DFT results

chalcopyrite MgSiAs2 (I-42d) was studied in DFT-PBEsol, where its volume equals 23.4 Å³ per atom.
Nb (-1.5% [001] uniaxial strain) was studied in DFT (r2SCAN), where its density equals 8.603 g/cm³, its mean distance to the nearest neighbour equals 2.856 Å, its shortest distance from Nb to its first shell of neighbours equals 2.856 Å, its longest distance from Nb to its first shell of neighbours equals 2.856 Å and its mean transverse strain equals 0.563 %. In the lab, unstrained Nb (cubic, Im-3m) shows a density of 8.57 g/cm³ (298 K).
Sc2S3 (Pnma, orthorhombic) was studied in DFT-PBEsol, where its volume equals 17.7 Å³ per atom.
TiVMoSnS8 (P2/m, monoclinic) was studied in r²SCAN+D3(BJ), where its energy of formation equals -0.93 eV per atom.
Within r²SCAN+rVV10, NiInSn (I4/mmm, tetragonal) is found to have a calculated band gap of 0.00 eV.
Within hybrid DFT (HSE06), Ca8AgPd3 (P422, tetragonal) is found to have a volume of 29.2 Å³ per atom.
MnCo (Cmmm, orthorhombic) was studied in MEAM (force field) (remark: not the ground state; without LO-TO splitting), where its top optical phonon equals 232 cm⁻¹.
RuSn2 (I4/mcm, tetragonal) ((110) plane strained biaxially by +1%) was studied in PET-OMAD-S (machine-learned potential), where its lowest optical phonon at the zone centre (negative if imaginary) equals 76.00 cm⁻¹.
Cu2Sc2STe3 (C2) was studied in DFT (r2SCAN), where its lattice constant a equals 13.77 Å, its lattice constant b equals 4.427 Å, its lattice constant c equals 6.435 Å, its density equals 5.608 g/cm³, its mean distance to the nearest neighbour equals 2.462 Å and its β of the conventional cell equals 107.5 °.
Tl2Ga2AlAs5 (R3m, rhombohedral) was studied in r²SCAN+SOC, where its volume equals 25.6 Å³ per atom.
Within AK13, In6AlP4As3 (R3m, rhombohedral) is found to have a hole mass (harmonic mean over directions) of 0.276 m_e.
Ga4BAs5 (I-4, tetragonal) was studied in HISS, where its mean electron mass equals 0.29 electron masses.
cubic BaSi2 (biaxially strained by +2% in the (111) plane, cell otherwise fixed) was studied in DFT-PBEsol (remark: without LO-TO splitting), where its top optical phonon equals 350 cm⁻¹. As measured, BaSi2 (orthorhombic, Pnma) has a highest zone-centre phonon of 486 cm⁻¹ (film, Raman microscopy).
GeSnS2 (Amm2, orthorhombic) was studied in DD-r²SCANH, where its calculated band gap equals 0.73 eV.
PdCd2Ga (Fmmm) was studied in PET-OMat-S (machine-learned potential), where its energy of formation equals -0.20 eV per atom.
Pb6SSe4Te (P3m1) was studied in DFT (r2SCAN) (remark: doubtful), where its mean electron mass equals 0.17 electron masses.